{"formula": "Sn3SrS4", "sg": "Pm", "case": "lithium-on-strontium substitution", "xc": "DD-RSH-CAM", "E(0/-) - E_VBM [eV]": 0.00, "E_CBM - E(0/-) [eV]": 1.03}
{"formula": "GaAgSeS (110) surface", "sg": "Cc", "case": "outermost layer Ag, subsurface Se and, on the other side, outermost layer Se, subsurface Ga", "xc": "r²SCAN", "avg. surface energy γ_s [J m-2]": 0.39, "mean tensile surface stress averaged over in-plane directions [N/m]": 0.1}
{"formula": "DyIrIn", "sg": "P-62m", "case": "(0001) surface, ending in Ir2In3 over Dy3Ir", "xc": "r²SCAN", "work function [eV]": 4.21}
{"formula": "ReLi5O6", "sg": "C2/m", "case": "tungsten-on-rhenium substitution", "xc": "r²SCAN with HSE06 band edges", "E(3+/2+) - E_VBM [eV]": 0.49, "E_CBM - E(3+/2+) [eV]": 3.11}
{"formula": "GaHg2AgS4", "sg": "I-42m", "case": "vacant sulfur site", "xc": "DD-RSH-CAM", "remark": "further charges may be stable", "E(2+/0) - E_VBM [eV]": 1.13, "E_CBM - E(2+/0) [eV]": 0.39}
{"formula": "IrAg2CaF8 (010) surface", "sg": "P2/m", "case": "outermost layer a half-occupied layer of CaF2, subsurface Ag", "xc": "r²SCAN", "half the trace of the surface stress tensor (tensile positive) [N/m]": 0.8}
{"formula": "SnCdGeAsP (010) surface", "sg": "P1", "case": "outermost layer Ge, subsurface SnP and, on the other side, outermost layer Cd, subsurface As", "xc": "r²SCAN", "avg. surface energy γ_s [J m-2]": 0.68, "mean tensile surface stress averaged over in-plane directions [N/m]": -0.1}
{"formula": "YGe2", "sg": "Cmcm", "case": "(110) surface, ending in Y over Ge", "xc": "r²SCAN", "outward shift δz of outer Y atoms with respect to mid-slab [Å]": -0.23}
{"formula": "α-Ta (110) surface", "case": "outermost layer Ta, subsurface Ta", "xc": "r²SCAN", "work function [eV]": 4.85, "experiment": "work function = 4.8 eV (bcc, (110) face)"}
{"formula": "La2SiAt2", "sg": "P-3m1", "xc": "r²SCAN+rVV10", "single-layer ionisation potential [eV]": 4.93, "χ (monolayer) [eV]": 4.41, "vertical distance between the top and bottom atoms of a layer [Å]": 7.72, "lattice strain on going from bulk to free-standing monolayer [%]": 0.0, "repeat distance per layer in the bulk [Å]": 11.18, "minimum interatomic separation between neighbouring layers [Å]": 4.32}
{"formula": "Al2O3", "case": "diffusion of the Y_Al-Va_Al complex, corundum, -3 charge state", "xc": "RPA+ on HSE06's orbitals", "remark": "this method missed its lab check", "migration energy for three-dimensional diffusion [eV]": 2.53}
{"formula": "Ba2SiSe4", "sg": "P21/m", "case": "vacant selenium site, 4f site at (0.01, 0.51, 0.28)", "xc": "r²SCAN+rVV10 with HSE06 band edges", "remark": "further charges may be stable", "emission FWHM at 300 K for electron capture in charge state +1 [eV]": 0.55}